DFT results

[r2SCAN] SrMg2N2 (space group P-3m1): lattice constant a = 3.610 Å, lattice constant c = 6.348 Å, density = 3.807 g/cm³, mean distance to the nearest neighbour = 2.276 Å, mean distance from Sr to its 6 nearest neighbours = 2.744 Å; vs experiment: a = 3.622, c = 6.359 Å